Relaxed structures from a DFT study of Nb on As's site in As2Te3 (C2/m)

They can include metastable forms and reference structures, such as a clean host or a free molecule. Learned potentials proposed many of the starting structures, and made any amorphous part.

A periodic cell (As19NbTe30, charge -1, net moment 1 μB), relaxed in HSE06:
50
Lattice="-0.8559 0 9.9521 7.3066 -10.0542 0.0239 7.3066 10.0542 0.0239" pbc="T T T"
Te 5.429 1.918 0.137
Te 5.407 -1.951 0.192
Te 5.42 6.072 0.341
Te 5.403 -6.035 0.375
Te 12.61 0.003 0.374
As 2.902 -2.032 1.248
As 2.94 2.045 1.219
As 10.247 -4.121 1.441
As 10.107 -0.028 1.391
As 10.249 4.09 1.545
Te 7.539 -8.034 2.738
Te 7.481 -4.041 2.709
Te 7.433 -0.001 2.743
Te 7.484 4.048 2.68
Te 7.54 8.071 2.78
Te 3.738 -0.009 3.3
Te 3.725 4.033 3.298
Te 3.705 -4.01 3.372
Te 10.92 -1.986 3.427
Te 10.912 2.025 3.442
As 8.553 -6.063 4.178
As 8.455 -2.028 4.198
As 1.322 0.007 4.183
As 8.433 2.04 4.182
As 8.534 6.06 4.214
As 5.167 -5.997 5.75
As 12.582 0.053 5.785
As 4.905 1.089 5.816
As 5.294 6.115 5.761
As 5.001 -1.619 6.157
Te 10.118 -4.001 6.615
Te 2.434 -2.029 6.597
Te 10.119 0.034 6.613
Te 2.641 2.017 6.665
Te 10.028 4.038 6.68
Te 6.262 4.125 7.145
Te 6.198 -7.991 7.241
Te 6.177 -4.035 7.231
Te 6.187 8.128 7.29
Te 6.664 0.101 7.748
Nb 3.863 -0.101 8.023
As 10.795 -1.975 8.534
As 3.852 4.131 8.529
As 3.664 -4.177 8.613
As 10.806 1.97 8.599
Te 1.367 -0.012 9.474
Te 8.451 -6.011 9.594
Te 8.307 -2.022 9.656
Te 8.34 2.074 9.711
Te 8.387 6.011 9.661

A periodic cell (As19NbTe30, charge -2), relaxed in HSE06:
50
Lattice="-0.8559 0 9.9521 7.3066 -10.0542 0.0239 7.3066 10.0542 0.0239" pbc="T T T"
Te 5.421 1.886 0.101
Te 5.423 -1.945 0.195
Te 5.385 6.073 0.327
Te 5.439 -6.011 0.399
Te 12.626 -0.017 0.38
As 2.945 1.987 1.199
As 2.917 -2.037 1.251
As 10.215 -4.148 1.414
As 10.13 -0.035 1.401
As 10.287 4.09 1.566
Te 7.53 -8.014 2.701
Te 7.472 -4.019 2.743
Te 7.532 4.038 2.674
Te 7.481 0.019 2.769
Te 7.55 8.041 2.788
Te 3.71 0.009 3.235
Te 3.722 4.035 3.267
Te 3.755 -3.979 3.426
Te 10.93 -1.975 3.414
Te 10.953 2.059 3.469
As 8.547 -6.077 4.157
As 8.481 -2.018 4.231
As 1.317 -0.001 4.168
As 8.476 2.055 4.209
As 8.573 6.05 4.224
As 5.244 6.139 5.748
As 5.179 -5.984 5.762
As 12.538 0.067 5.783
As 4.961 0.997 5.802
As 4.938 -1.724 6.191
Te 2.366 -2.038 6.497
Te 10.059 -3.988 6.623
Te 10.083 0.071 6.648
Te 2.698 2 6.638
Te 10.039 4.045 6.718
Te 6.221 4.163 7.109
Te 6.208 -7.996 7.227
Te 6.18 -4.063 7.282
Te 6.115 8.143 7.293
Te 6.667 0.264 7.699
Nb 3.861 -0.179 7.982
As 10.757 -1.973 8.522
As 3.832 4.093 8.523
As 3.651 -4.203 8.634
As 10.838 1.983 8.668
Te 1.36 -0.059 9.454
Te 8.424 -6.015 9.576
Te 8.273 -1.951 9.668
Te 8.381 5.993 9.668
Te 8.407 2.139 9.775

A periodic cell (As19NbTe30, charge -3, net moment 1 μB), relaxed in HSE06 with forces of up to 0.21 eV/Å left:
50
Lattice="-0.8559 0 9.9521 7.3066 -10.0542 0.0239 7.3066 10.0542 0.0239" pbc="T T T"
Te 5.446 -1.935 0.126
Te 5.448 1.929 0.117
Te 5.39 -6.001 0.339
Te 5.391 6.014 0.334
Te 12.646 -0.003 0.388
As 2.98 -1.959 1.253
As 2.985 1.958 1.251
As 10.136 0 1.365
As 10.24 -4.09 1.478
As 10.24 4.096 1.487
Te 7.47 -4.056 2.692
Te 7.451 -0.002 2.707
Te 7.47 4.057 2.688
Te 7.567 -8.048 2.763
Te 7.563 8.048 2.77
Te 3.791 -0.003 3.276
Te 3.736 -4.003 3.406
Te 10.901 -2.011 3.446
Te 10.901 2.016 3.449
Te 3.739 4.004 3.396
As 8.569 -6.078 4.205
As 8.427 -2.029 4.179
As 1.379 -0.002 4.191
As 8.425 2.031 4.174
As 8.566 6.076 4.212
As 5.139 -5.981 5.74
As 5.138 5.987 5.736
As 12.639 0.005 5.827
As 5.032 -1.424 6.112
As 5.035 1.388 6.088
Te 2.439 -2.04 6.6
Te 10.164 0.006 6.594
Te 2.458 2.032 6.614
Te 9.993 -4.016 6.695
Te 9.995 4.016 6.702
Te 6.142 4.018 7.135
Te 6.145 -4.021 7.158
Te 6.155 -7.99 7.286
Te 6.143 7.998 7.289
Te 6.882 0.014 7.571
Nb 3.917 -0.014 7.965
As 3.622 -4.088 8.531
As 3.636 4.085 8.532
As 10.829 -2.002 8.575
As 10.834 2.008 8.591
Te 1.42 -0.005 9.445
Te 8.4 -6.031 9.648
Te 8.339 -2.055 9.706
Te 8.35 2.065 9.711
Te 8.394 6.027 9.651

A periodic cell (As19NbTe30, charge -4), relaxed in HSE06 with forces of up to 0.11 eV/Å left:
50
Lattice="-0.8559 0 9.9521 7.3066 -10.0542 0.0239 7.3066 10.0542 0.0239" pbc="T T T"
Te 5.464 -1.927 0.103
Te 5.466 1.927 0.103
Te 5.348 -5.994 0.318
Te 5.352 5.999 0.315
Te 12.627 0 0.403
As 3.006 -1.948 1.228
As 3.006 1.954 1.226
As 10.095 -0.001 1.359
As 10.221 -4.116 1.478
As 10.217 4.124 1.479
Te 7.456 -4.098 2.739
Te 7.427 -0.006 2.723
Te 7.453 4.093 2.741
Te 7.579 -8.019 2.788
Te 7.575 8.017 2.787
Te 3.787 -0.003 3.244
Te 3.755 -4.009 3.399
Te 10.889 -2.026 3.438
Te 10.884 2.022 3.44
Te 3.761 4.005 3.398
As 8.418 -2.037 4.169
As 1.384 0.004 4.185
As 8.414 2.035 4.168
As 8.6 -6.095 4.254
As 8.596 6.098 4.254
As 5.116 -6.014 5.742
As 5.116 6.012 5.739
As 12.66 0.003 5.86
As 5.129 -1.364 6.127
As 5.125 1.367 6.126
Te 2.446 -2.007 6.57
Te 10.181 0 6.579
Te 2.445 1.998 6.563
Te 9.965 -4.016 6.702
Te 9.964 4.013 6.702
Te 6.132 -4.085 7.154
Te 6.137 4.084 7.152
Te 6.144 -7.98 7.308
Te 6.141 7.982 7.304
Te 6.929 -0.001 7.602
Nb 3.983 0 7.957
As 3.576 -4.061 8.456
As 3.588 4.065 8.467
As 10.837 -2.021 8.606
As 10.839 2.027 8.617
Te 1.469 -0.001 9.414
Te 8.364 -6.038 9.634
Te 8.358 6.033 9.635
Te 8.337 -2.083 9.721
Te 8.338 2.078 9.723

A periodic cell (As19NbTe30), relaxed in HSE06:
50
Lattice="-0.8559 0 9.9521 7.3066 -10.0542 0.0239 7.3066 10.0542 0.0239" pbc="T T T"
Te 5.446 1.864 0.167
Te 5.451 -2.087 0.302
Te 5.362 6.036 0.316
Te 5.328 -6.114 0.422
Te 12.631 -0.005 0.447
As 10.133 -3.986 1.339
As 2.932 -2.067 1.354
As 3.063 1.874 1.427
As 10.135 0.006 1.467
As 10.128 4.01 1.494
Te 7.37 -0.051 2.595
Te 7.372 4.041 2.604
Te 7.489 -4.131 2.732
Te 7.636 -8.063 2.835
Te 7.522 8.074 2.785
Te 3.603 -4.121 3.345
Te 10.83 -1.999 3.418
Te 3.779 -0.096 3.355
Te 3.826 4.027 3.405
Te 10.763 1.994 3.451
As 8.351 -2.039 4.144
As 8.245 1.996 4.087
As 1.328 -0.039 4.248
As 8.442 6.026 4.196
As 8.66 -6.093 4.297
As 5.227 2.309 5.452
As 5.206 6.158 5.722
As 5.413 -6.029 5.89
As 12.694 0.041 5.859
As 5.064 -1.858 6.221
Te 10.206 0.011 6.599
Te 2.878 1.903 6.567
Te 10.223 3.962 6.626
Te 10.072 -3.994 6.664
Te 2.492 -2.087 6.657
Te 6.356 0.42 7.127
Te 6.265 4.136 7.057
Te 6.244 8.059 7.322
Te 6.343 -8.06 7.375
Te 6.254 -4.031 7.445
Nb 3.861 -0.239 8.231
As 3.574 4.096 8.538
As 10.877 -1.954 8.61
As 10.815 1.917 8.593
As 3.588 -4.261 8.661
Te 1.37 -0.018 9.59
Te 8.329 1.943 9.594
Te 8.43 -6.081 9.663
Te 8.367 -2.024 9.655
Te 8.361 5.968 9.661

A periodic cell (As19NbTe30, charge -2, net moment 2 μB), relaxed in HSE06 with forces of up to 0.10 eV/Å left:
50
Lattice="-0.8559 0 9.9521 7.3066 -10.0542 0.0239 7.3066 10.0542 0.0239" pbc="T T T"
Te 5.417 -1.942 0.172
Te 5.418 1.941 0.168
Te 5.391 -6.011 0.347
Te 5.393 6.013 0.341
Te 12.634 0 0.396
As 2.941 -1.988 1.254
As 2.943 1.995 1.254
As 10.126 0 1.36
As 10.251 -4.133 1.493
As 10.248 4.133 1.495
Te 7.519 -8.033 2.749
Te 7.464 -4.051 2.677
Te 7.425 -0.001 2.688
Te 7.463 4.049 2.681
Te 7.519 8.033 2.749
Te 3.729 0 3.293
Te 3.709 -4.008 3.375
Te 10.889 -2.013 3.428
Te 10.89 2.011 3.424
Te 3.712 4.007 3.376
As 8.531 -6.066 4.197
As 8.416 -2.022 4.161
As 1.3 0.001 4.156
As 8.418 2.02 4.162
As 8.529 6.066 4.197
As 5.235 -6.019 5.758
As 12.638 0.002 5.819
As 5.238 6.021 5.757
As 5.007 -1.351 6.061
As 5.006 1.346 6.061
Te 2.505 -2.03 6.602
Te 10.169 0 6.603
Te 2.505 2.03 6.602
Te 10.071 -4.012 6.662
Te 10.069 4.012 6.665
Te 6.191 -4.037 7.159
Te 6.192 4.038 7.157
Te 6.207 -8.028 7.294
Te 6.212 8.032 7.29
Te 6.763 -0.004 7.769
Nb 3.884 -0.001 8.037
As 3.673 -4.11 8.529
As 3.674 4.108 8.521
As 10.841 -2.004 8.59
As 10.834 2.003 8.589
Te 1.377 0.001 9.48
Te 8.41 -6.029 9.625
Te 8.41 6.027 9.627
Te 8.357 -2.073 9.673
Te 8.352 2.066 9.671

A periodic cell (As19NbTe30, charge -3, net moment 3 μB), relaxed in HSE06:
50
Lattice="-0.8559 0 9.9521 7.3066 -10.0542 0.0239 7.3066 10.0542 0.0239" pbc="T T T"
Te 5.408 -1.96 0.187
Te 5.409 1.96 0.188
Te 5.382 -6.014 0.354
Te 12.639 0.002 0.448
Te 5.384 6.015 0.356
As 2.914 -2.02 1.239
As 2.918 2.02 1.243
As 10.116 0 1.369
As 10.243 -4.136 1.473
As 10.24 4.137 1.471
Te 7.359 0 2.596
Te 7.494 -8.028 2.735
Te 7.423 -4.081 2.653
Te 7.422 4.079 2.654
Te 7.493 8.029 2.736
Te 3.679 0.002 3.246
Te 3.681 -4.015 3.379
Te 10.816 -2.005 3.442
Te 10.818 2.006 3.437
Te 3.683 4.014 3.381
As 8.336 -2.014 4.099
As 1.257 0 4.115
As 8.338 2.014 4.098
As 8.511 -6.065 4.205
As 8.511 6.066 4.204
As 5.316 -6.089 5.808
As 5.322 6.087 5.809
As 12.687 -0.001 5.905
As 5.059 -1.253 6.014
As 5.059 1.249 6.014
Te 2.55 -2.044 6.624
Te 10.212 0 6.619
Te 2.551 2.047 6.626
Te 10.142 -3.976 6.655
Te 10.137 3.977 6.654
Te 6.223 -4.086 7.176
Te 6.227 4.084 7.178
Te 6.26 -8.048 7.372
Te 6.263 8.047 7.372
Te 6.753 -0.003 7.743
Nb 3.878 0 8.12
As 3.694 -4.073 8.457
As 3.692 4.071 8.456
As 10.867 -2.027 8.626
As 10.864 2.024 8.622
Te 1.352 0.001 9.507
Te 8.392 -6.011 9.597
Te 8.389 6.012 9.596
Te 8.369 -2.081 9.671
Te 8.366 2.077 9.669

A periodic cell (As19NbTe30, charge +2), relaxed in DD-RSH-CAM:
50
Lattice="-0.8559 0 9.9521 7.3066 -10.0542 0.0239 7.3066 10.0542 0.0239" pbc="T T T"
Te 5.509 -1.99 0.247
Te 5.509 1.988 0.24
Te 5.374 -6.11 0.356
Te 5.384 6.112 0.353
Te 12.672 0 0.471
As 10.127 -3.873 1.366
As 10.118 3.873 1.365
As 3.089 -2.151 1.522
As 10.152 0.001 1.482
As 3.086 2.156 1.512
Te 7.331 -0.004 2.555
Te 7.411 -4.083 2.67
Te 7.406 4.082 2.67
Te 7.643 -8.043 2.875
Te 7.644 8.039 2.873
Te 3.826 -0.005 3.45
Te 3.726 -4.058 3.458
Te 10.772 -2.002 3.487
Te 10.768 1.998 3.486
Te 3.727 4.051 3.458
As 8.235 -2.011 4.116
As 8.231 2.006 4.114
As 1.363 -0.001 4.343
As 8.532 -6.042 4.356
As 8.529 6.038 4.356
As 5.055 -2.125 5.543
As 5.06 2.122 5.547
As 5.315 -6.098 5.767
As 12.703 0.004 5.813
As 5.314 6.101 5.762
Te 10.209 0.001 6.583
Te 10.131 -3.963 6.65
Te 2.667 -1.994 6.673
Te 2.668 1.992 6.671
Te 10.132 3.963 6.655
Te 6.24 -4.017 7.107
Te 6.003 -0.003 7.059
Te 6.24 4.018 7.104
Te 6.316 -8.06 7.329
Te 6.316 8.063 7.324
As 3.591 -4.222 8.549
Nb 3.574 -0.002 8.52
As 3.598 4.227 8.548
As 10.936 -1.894 8.587
As 10.936 1.896 8.591
Te 8.383 -1.964 9.596
Te 8.381 1.956 9.595
Te 8.437 -6.016 9.704
Te 1.258 -0.006 9.733
Te 8.432 6.013 9.705

A periodic cell (As19NbTe30, charge +1, net moment 1 μB), relaxed in DD-RSH-CAM:
50
Lattice="-0.8559 0 9.9521 7.3066 -10.0542 0.0239 7.3066 10.0542 0.0239" pbc="T T T"
Te 5.471 -2.019 0.273
Te 5.434 1.968 0.253
Te 5.356 -6.093 0.389
Te 5.352 6.093 0.372
Te 12.661 0.015 0.498
As 10.079 -3.85 1.357
As 2.982 -2.119 1.428
As 10.111 3.946 1.404
As 10.136 0.041 1.485
As 2.974 1.969 1.476
Te 7.314 -0.003 2.547
Te 7.363 4.055 2.645
Te 7.437 -4.116 2.718
Te 7.588 8.028 2.85
Te 7.622 -8.047 2.924
Te 3.651 -4.082 3.357
Te 3.779 -0.033 3.41
Te 10.758 -1.983 3.489
Te 10.743 2.021 3.474
Te 3.828 4.05 3.551
As 8.23 -1.998 4.132
As 8.21 2 4.112
As 1.33 -0.039 4.343
As 8.497 6.016 4.311
As 8.6 -6.074 4.411
As 4.913 2.291 5.384
As 5.222 -2.17 5.621
As 5.378 -6.123 5.807
As 5.255 6.129 5.767
As 12.75 0.001 5.875
Te 2.762 -2.029 6.618
Te 10.247 0.007 6.594
Te 2.617 1.988 6.645
Te 10.185 3.955 6.636
Te 10.089 -3.939 6.69
Te 6.03 -0.075 7.036
Te 6.178 4.023 7.048
Te 6.286 -4.064 7.217
Te 6.342 -8.061 7.409
Te 6.312 8.04 7.378
Nb 3.646 -0.044 8.443
As 3.594 -4.214 8.554
As 10.93 -1.914 8.603
As 10.908 1.918 8.621
As 3.548 4.202 8.588
Te 8.364 -1.957 9.614
Te 8.363 1.956 9.597
Te 8.393 6.002 9.626
Te 8.379 -6.016 9.73
Te 1.198 0.043 9.721

A periodic cell (As19NbTe30), relaxed in DD-RSH-CAM:
50
Lattice="-0.8559 0 9.9521 7.3066 -10.0542 0.0239 7.3066 10.0542 0.0239" pbc="T T T"
Te 5.491 1.854 0.139
Te 5.491 -2.1 0.284
Te 5.341 6.06 0.331
Te 5.318 -6.149 0.447
Te 12.61 -0.016 0.447
As 10.09 -3.983 1.34
As 2.979 -2.095 1.368
As 3.107 1.862 1.42
As 10.1 0.004 1.487
As 10.096 4.007 1.483
Te 7.356 -0.045 2.64
Te 7.343 4.047 2.607
Te 7.436 -4.127 2.737
Te 7.642 -8.089 2.822
Te 7.568 8.059 2.771
Te 3.628 -4.107 3.336
Te 10.819 -2.006 3.425
Te 3.821 -0.107 3.373
Te 3.819 4.053 3.392
Te 10.768 2.008 3.457
As 8.239 2.018 4.117
As 8.335 -2.052 4.182
As 8.441 6.025 4.22
As 8.619 -6.107 4.298
As 1.363 -0.051 4.272
As 5.157 2.444 5.439
As 5.178 6.223 5.691
As 12.649 0.019 5.81
As 5.451 -6.065 5.88
As 5.171 -1.864 6.41
Te 2.541 -2.047 6.607
Te 10.15 0.01 6.58
Te 2.829 1.913 6.587
Te 10.224 3.963 6.604
Te 10.022 -3.995 6.653
Te 6.336 0.563 7.049
Te 6.248 4.214 7.049
Te 6.325 -8.125 7.345
Te 6.231 8.081 7.317
Te 6.34 -4.211 7.536
Nb 3.933 -0.254 8.192
As 3.566 4.127 8.541
As 10.85 -1.946 8.591
As 10.81 1.899 8.581
As 3.637 -4.299 8.654
Te 1.448 -0.031 9.55
Te 8.335 -2.014 9.639
Te 8.301 1.939 9.592
Te 8.361 5.958 9.635
Te 8.417 -6.116 9.682

A periodic cell (As19NbTe30, charge -1, net moment 1 μB), relaxed in DD-RSH-CAM:
50
Lattice="-0.8559 0 9.9521 7.3066 -10.0542 0.0239 7.3066 10.0542 0.0239" pbc="T T T"
Te 5.414 -1.946 0.195
Te 5.423 1.925 0.167
Te 5.437 6.05 0.339
Te 5.437 -6.029 0.358
Te 12.648 -0.002 0.369
As 2.913 -2.016 1.292
As 2.932 2.011 1.28
As 10.122 -0.003 1.375
As 10.246 -4.105 1.474
As 10.252 4.096 1.515
Te 7.534 -8.056 2.732
Te 7.479 -4.039 2.657
Te 7.444 0.005 2.702
Te 7.485 4.048 2.655
Te 7.54 8.067 2.762
Te 3.779 0.002 3.328
Te 3.715 4.014 3.347
Te 3.723 -4.003 3.387
Te 10.915 -1.99 3.43
Te 10.922 2.011 3.435
As 8.525 -6.064 4.185
As 8.431 -2.026 4.183
As 1.336 0.004 4.188
As 8.434 2.037 4.18
As 8.533 6.056 4.212
As 5.186 -5.967 5.723
As 5.238 6.012 5.728
As 12.615 0.021 5.782
As 4.951 1.284 5.973
As 4.986 -1.506 6.09
Te 10.065 -4.019 6.634
Te 2.442 -2.033 6.623
Te 10.142 0.018 6.595
Te 2.523 2.028 6.679
Te 10.034 4.033 6.665
Te 6.199 3.998 7.106
Te 6.175 -3.972 7.172
Te 6.196 -7.989 7.252
Te 6.183 8.047 7.276
Te 6.738 0.041 7.742
Nb 3.867 -0.054 8.034
As 10.827 -1.981 8.537
As 3.679 -4.133 8.595
As 10.836 1.981 8.573
As 3.747 4.107 8.557
Te 1.375 -0.015 9.501
Te 8.434 -6.024 9.625
Te 8.302 -2.038 9.652
Te 8.334 2.08 9.674
Te 8.404 6.022 9.659

A periodic cell (As19NbTe30, charge -2), relaxed in DD-RSH-CAM:
50
Lattice="-0.8559 0 9.9521 7.3066 -10.0542 0.0239 7.3066 10.0542 0.0239" pbc="T T T"
Te 5.429 1.882 0.097
Te 5.427 -1.936 0.193
Te 5.409 6.075 0.323
Te 5.463 -6.025 0.401
Te 12.629 -0.022 0.364
As 2.942 1.998 1.235
As 2.901 -2.04 1.266
As 10.21 -4.117 1.413
As 10.112 -0.02 1.407
As 10.279 4.089 1.564
Te 7.545 -8.029 2.699
Te 7.482 -4.01 2.743
Te 7.538 4.038 2.682
Te 7.495 0.025 2.81
Te 7.569 8.047 2.811
Te 3.746 0.004 3.257
Te 3.737 4.025 3.267
Te 3.78 -3.978 3.429
Te 10.962 -1.984 3.419
Te 10.986 2.061 3.469
As 8.553 -6.087 4.163
As 1.346 -0.017 4.229
As 8.501 2.068 4.244
As 8.508 -2.028 4.266
As 8.592 6.045 4.256
As 5.13 -5.951 5.713
As 12.517 0.062 5.745
As 5.228 6.1 5.713
As 4.939 1.047 5.819
As 4.953 -1.704 6.189
Te 2.338 -2.019 6.478
Te 10.035 -4.006 6.605
Te 10.055 0.067 6.623
Te 2.635 2.004 6.649
Te 9.992 4.063 6.718
Te 6.218 4.112 7.079
Te 6.177 -7.976 7.196
Te 6.192 -4.046 7.265
Te 6.092 8.122 7.276
Te 6.687 0.206 7.697
Nb 3.855 -0.167 7.977
As 10.765 -1.971 8.506
As 3.82 4.092 8.524
As 3.681 -4.191 8.649
As 10.842 1.986 8.647
Te 1.366 -0.057 9.464
Te 8.425 -6.015 9.571
Te 8.244 -1.957 9.672
Te 8.388 5.996 9.652
Te 8.382 2.127 9.762

A periodic cell (As19NbTe30, charge -3, net moment 1 μB), relaxed in DD-RSH-CAM:
50
Lattice="-0.8559 0 9.9521 7.3066 -10.0542 0.0239 7.3066 10.0542 0.0239" pbc="T T T"
Te 5.463 -1.924 0.123
Te 5.466 1.919 0.115
Te 5.411 -6.011 0.342
Te 5.411 6.023 0.335
Te 12.656 -0.003 0.386
As 2.979 -1.966 1.271
As 2.985 1.964 1.27
As 10.119 -0.001 1.372
As 10.23 -4.079 1.475
As 10.229 4.084 1.484
Te 7.477 -4.063 2.694
Te 7.458 -0.003 2.725
Te 7.476 4.065 2.688
Te 7.591 -8.056 2.769
Te 7.587 8.055 2.776
Te 3.825 -0.003 3.284
Te 3.762 -4.005 3.406
Te 3.766 4.006 3.397
Te 10.916 -2.013 3.451
Te 10.914 2.017 3.453
As 8.585 -6.088 4.227
As 8.431 -2.039 4.201
As 1.408 -0.002 4.231
As 8.427 2.041 4.195
As 8.583 6.087 4.233
As 5.101 -5.962 5.703
As 5.1 5.967 5.698
As 12.638 0.005 5.814
As 5.021 -1.435 6.104
As 5.022 1.403 6.081
Te 2.408 -2.033 6.59
Te 10.154 0.006 6.586
Te 2.423 2.027 6.603
Te 9.959 -4.025 6.696
Te 9.962 4.025 6.703
Te 6.14 -4.002 7.137
Te 6.136 3.998 7.114
Te 6.139 -7.971 7.272
Te 6.129 7.979 7.274
Te 6.889 0.012 7.558
Nb 3.918 -0.011 7.964
As 3.64 -4.094 8.544
As 3.651 4.09 8.542
As 10.833 -1.998 8.569
As 10.839 2.003 8.586
Te 1.429 -0.004 9.453
Te 8.39 -6.033 9.646
Te 8.384 6.029 9.649
Te 8.313 -2.054 9.703
Te 8.325 2.061 9.708

A periodic cell (As19NbTe30, charge -4), relaxed in DD-RSH-CAM:
50
Lattice="-0.8559 0 9.9521 7.3066 -10.0542 0.0239 7.3066 10.0542 0.0239" pbc="T T T"
Te 5.48 -1.915 0.118
Te 5.482 1.916 0.117
Te 5.365 -5.995 0.324
Te 5.37 6.001 0.323
Te 12.64 0 0.41
As 2.997 -1.948 1.258
As 2.998 1.952 1.257
As 10.083 -0.001 1.361
As 10.207 -4.101 1.477
As 10.202 4.106 1.479
Te 7.453 -4.098 2.729
Te 7.423 -0.007 2.738
Te 7.45 4.094 2.731
Te 7.577 -8.015 2.772
Te 7.573 8.014 2.771
Te 3.793 -0.003 3.265
Te 3.767 -4.002 3.407
Te 10.887 -2.028 3.446
Te 10.883 2.026 3.446
Te 3.773 4 3.407
As 8.404 -2.045 4.194
As 1.373 0.004 4.211
As 8.401 2.044 4.192
As 8.595 -6.096 4.261
As 8.591 6.101 4.261
As 5.099 -5.979 5.705
As 5.098 5.975 5.701
As 12.704 0.003 5.849
As 5.121 -1.394 6.121
As 5.119 1.395 6.122
Te 2.434 -1.995 6.548
Te 2.433 1.985 6.543
Te 10.204 0.001 6.556
Te 9.951 -4.029 6.701
Te 9.952 4.025 6.703
Te 6.136 -4.055 7.145
Te 6.141 4.055 7.143
Te 6.152 -7.947 7.298
Te 6.15 7.949 7.293
Te 6.947 -0.001 7.578
Nb 3.984 0.001 7.955
As 3.586 -4.069 8.495
As 3.596 4.071 8.503
As 10.851 -2.011 8.594
As 10.851 2.015 8.602
Te 1.475 -0.001 9.42
Te 8.351 -6.04 9.63
Te 8.345 6.035 9.631
Te 8.327 -2.082 9.702
Te 8.327 2.076 9.704

A periodic cell (As19NbTe30, net moment 2 μB), relaxed in DD-RSH-CAM:
50
Lattice="-0.8559 0 9.9521 7.3066 -10.0542 0.0239 7.3066 10.0542 0.0239" pbc="T T T"
Te 5.459 1.868 0.172
Te 5.463 -2.086 0.307
Te 5.375 6.036 0.322
Te 5.34 -6.121 0.43
Te 12.642 -0.002 0.454
As 10.12 -3.985 1.343
As 2.918 -2.073 1.366
As 3.052 1.888 1.439
As 10.122 0.006 1.471
As 10.114 4.004 1.493
Te 7.359 -0.054 2.596
Te 7.357 4.044 2.591
Te 7.475 -4.134 2.729
Te 7.64 -8.06 2.837
Te 7.519 8.076 2.785
Te 3.611 -4.119 3.348
Te 10.833 -2.003 3.428
Te 3.794 -0.101 3.365
Te 3.848 4.029 3.408
Te 10.76 1.999 3.466
As 8.225 2.002 4.097
As 8.342 -2.045 4.157
As 8.438 6.027 4.21
As 8.661 -6.092 4.317
As 1.332 -0.042 4.267
As 5.227 2.307 5.429
As 5.204 6.153 5.708
As 12.708 0.039 5.845
As 5.426 -6.023 5.877
As 5.07 -1.843 6.21
Te 10.207 0.009 6.582
Te 2.866 1.9 6.565
Te 10.221 3.964 6.611
Te 10.057 -3.993 6.656
Te 2.476 -2.087 6.656
Te 6.369 0.409 7.127
Te 6.265 4.126 7.061
Te 6.251 8.051 7.327
Te 6.352 -8.059 7.378
Te 6.268 -4.024 7.447
Nb 3.858 -0.232 8.24
As 3.584 4.091 8.531
As 10.888 -1.951 8.604
As 10.83 1.92 8.585
As 3.606 -4.258 8.656
Te 8.355 -2.02 9.645
Te 1.362 -0.014 9.584
Te 8.314 1.938 9.577
Te 8.352 5.965 9.648
Te 8.415 -6.085 9.658

A periodic cell (As19NbTe30, charge -2, net moment 2 μB), relaxed in DD-RSH-CAM:
50
Lattice="-0.8559 0 9.9521 7.3066 -10.0542 0.0239 7.3066 10.0542 0.0239" pbc="T T T"
Te 5.428 -1.932 0.168
Te 5.43 1.932 0.167
Te 5.412 -6.02 0.347
Te 5.413 6.021 0.342
Te 12.646 0.001 0.394
As 2.937 -1.999 1.276
As 2.942 2.005 1.276
As 10.111 -0.001 1.362
As 10.245 -4.111 1.489
As 10.24 4.112 1.49
Te 7.468 -4.055 2.671
Te 7.429 -0.001 2.698
Te 7.466 4.053 2.675
Te 7.54 -8.04 2.763
Te 7.538 8.042 2.763
Te 3.763 -0.001 3.305
Te 3.726 -4.011 3.378
Te 10.903 -2.01 3.435
Te 10.903 2.008 3.432
Te 3.731 4.01 3.38
As 8.54 -6.07 4.223
As 8.417 -2.029 4.176
As 1.326 0.001 4.199
As 8.418 2.027 4.177
As 8.537 6.072 4.222
As 5.216 -5.997 5.73
As 5.218 5.997 5.729
As 12.642 0.002 5.813
As 4.989 -1.367 6.044
As 4.988 1.365 6.046
Te 2.468 -2.035 6.602
Te 10.164 0 6.591
Te 2.467 2.035 6.599
Te 10.051 -4.018 6.658
Te 10.05 4.017 6.66
Te 6.188 -4 7.134
Te 6.189 3.999 7.133
Te 6.2 -8.007 7.288
Te 6.206 8.011 7.284
Te 6.762 -0.006 7.748
Nb 3.881 0 8.034
As 3.681 -4.104 8.534
As 3.681 4.103 8.53
As 10.851 -2.004 8.581
As 10.844 2.004 8.581
Te 1.385 0.001 9.491
Te 8.403 -6.027 9.623
Te 8.403 6.026 9.622
Te 8.335 -2.071 9.668
Te 8.328 2.063 9.666

A periodic cell (As19NbTe30, charge -3, net moment 3 μB), relaxed in DD-RSH-CAM with forces of up to 0.10 eV/Å left:
50
Lattice="-0.8559 0 9.9521 7.3066 -10.0542 0.0239 7.3066 10.0542 0.0239" pbc="T T T"
Te 5.419 -1.942 0.205
Te 5.42 1.948 0.207
Te 5.397 -6.005 0.344
Te 5.398 6.001 0.347
Te 12.658 0 0.426
As 2.909 -2.006 1.267
As 2.911 2.005 1.267
As 10.122 -0.002 1.36
As 10.239 -4.1 1.48
As 10.24 4.102 1.481
Te 7.373 0.002 2.641
Te 7.474 -8.023 2.715
Te 7.413 -4.077 2.652
Te 7.42 4.076 2.661
Te 7.474 8.02 2.72
Te 3.662 0.005 3.303
Te 3.672 -4.014 3.39
Te 10.847 -2.004 3.447
Te 10.854 2.004 3.442
Te 3.668 4.014 3.388
As 8.353 -2.027 4.126
As 1.205 0 4.13
As 8.362 2.026 4.131
As 8.476 -6.061 4.217
As 8.484 6.064 4.223
As 5.31 -6 5.78
As 5.312 5.997 5.779
As 12.737 -0.002 5.877
As 5.061 -1.323 6.055
As 5.059 1.32 6.055
Te 10.129 -4.005 6.642
Te 2.539 -2.042 6.609
Te 10.244 0.001 6.585
Te 2.536 2.044 6.609
Te 10.128 4.006 6.646
Te 6.218 -3.966 7.155
Te 6.218 3.965 7.156
Te 6.271 -7.998 7.331
Te 6.274 7.996 7.332
Te 6.785 0 7.766
Nb 3.89 0.003 8.108
As 3.657 -4.057 8.49
As 3.651 4.053 8.483
As 10.89 -2.035 8.587
As 10.888 2.028 8.581
Te 1.351 -0.001 9.481
Te 8.383 -6 9.604
Te 8.383 6 9.604
Te 8.367 -2.085 9.655
Te 8.366 2.083 9.657
